Computed values

compound  symmetry  case  functional  remark  computed Eg (direct) [eV]  lab value
Tl2CeP2S7  P21/c  -  vdW-DF-cx  -  0.12  -
rhombohedral silver tantalate  R3c  based on the r2SCAN crystal structure  LC-ωPBE  -  8.83  -
full-Heusler Ru2TiGe  -  -  r2SCAN meta-GGA  -  0.35  -
A-type praseodymium(III) oxide  -  -  HSE06 hybrid DFT  4f levels left out  5.54  -
willemite-type zinc germanate  -  based on the r2SCAN crystal structure  HSE06 with spin-orbit coupling  -  4.07  band gap = 4.6 eV (willemite)
yttrium orthoaluminate  Pnma  -  PBE0  -  8.22  -
Y2Mo4O15  P21/c  based on the r2SCAN crystal structure  HISS  -  5.56  -
CsDyCdSe3  Cmcm  cell and ions relaxed in r2SCAN+rVV10  B3LYP  4f levels left out  3.45  band gap = 2.51 eV (single crystal, (001) face)
sodium trihydrogen selenite  P21/c  based on the r2SCAN crystal structure  an optimally tuned hybrid with spin-orbit coupling  -  7.50  optical gap = 4.9 eV (single crystal, 298 K, approximate value, optical absorption edge)
Ba2GdInTe5  Cmc21  on the r2SCAN+rVV10 structure  HISS  -  1.64  -
BaTe4O9  C2/c  -  r2SCAN meta-GGA  -  3.65  -
NaCl-type barium selenide  -  cell and ions relaxed in r2SCAN+rVV10  G0W0@r2SCAN, plus r2SCAN's shift by spin-orbit coupling  -  3.65  smallest direct gap = 3.66 eV (NaCl structure, 2 K, at X)
thallium arsenic selenide  R3m  -  HSE06+D3  -  0.79  band gap = 1.3 eV
sodium indate  R-3m  -  DFT (PBE)  -  1.99  band gap = 3.9 eV (rhombohedral delafossite, powder, diffuse reflectance spectroscopy)
orthorhombic cesium lead bromide  -  cell and ions relaxed in r2SCAN+rVV10  HSE06 hybrid DFT  -  2.64  -
bismuth tantalate  Pnna  based on the r2SCAN crystal structure  G0W0@PBE  -  4.46  BiTaO4 (P-1): band gap = 2.77 eV (powder, UV-visible diffuse reflectance)
arsenic triiodide  R-3  cell and ions relaxed in r2SCAN+rVV10  G0W0@r2SCAN, plus r2SCAN's shift by spin-orbit coupling  -  2.95  -
spinel tin nitride  Fd-3m  -  r2SCANh  -  1.69  band gap = 1.6 eV (γ, spinel, direct, approximate)
defect chalcopyrite mercury thiogallate  -  based on the r2SCAN crystal structure  QSGW with the vertex  -  3.12  smallest direct gap = 2.85 eV (single crystal, 300 K, approximate, onset of direct transitions, Schottky barrier photosensitivity spectrum)
zinc-blende gallium phosphide  F-43m  based on the r2SCAN crystal structure  CAM-B3LYP  -  5.28  smallest direct gap = 2.88 eV (0 K, optical absorption)
Li3NiCoMnO6  C2  -  r2SCAN+rVV10  -  1.77  -
Mn3Ta2O8  I41/a  -  MS2  -  1.96  -
cesium iodate  R3m  based on the r2SCAN crystal structure  mTASK  -  4.36  band gap = 4.2 eV (powder)
zinc-blende boron phosphide  -  based on the r2SCAN crystal structure  HISS  -  4.84  BP (F-43m): smallest direct gap = 4.25 eV (film, photo- and electroreflectance)